GGA-PBEsol gives spinel MgIn2O4 in Fd-3m an atomic volume of 12.8 Å³/atom.
PET-OMAD-S (machine-learned potential) gives rocksalt SrS an atomic volume of 26.6 Å³/atom. Experiment gives it a volume of 27.26 Å³/atom (diffraction).
PW91 gives CaMg2Bi2 in P-3m1 an atomic volume of 30.9 Å³/atom. As measured, it has a volume of 29.76 Å³/atom (diffraction).
PET-OMAD-S+D3(BJ) (machine-learned potential) predicts that Sr2ZnWO6 in Fm-3m has an atomic volume of 12.2 Å³/atom. In the lab, it shows a volume of 12.59 Å³/atom (diffraction).
GGA-PBEsol gives InGaAl6 in Immm an atomic volume of 17.5 Å³/atom.
r²SCAN gives K4Br3Cl in Pm-3m an atomic volume of 34.9 Å³/atom.
SevenNet-l3i5+D3(BJ) (machine-learned potential) predicts that MgSn5O6 in Pmm2 has an atomic volume of 17.5 Å³/atom.
PBE+D3(BJ) gives GeP in C2/m an atomic volume of 19.8 Å³/atom. As measured, GeP (C2/m) has a volume of 20.75 Å³/atom (90 K, diffraction).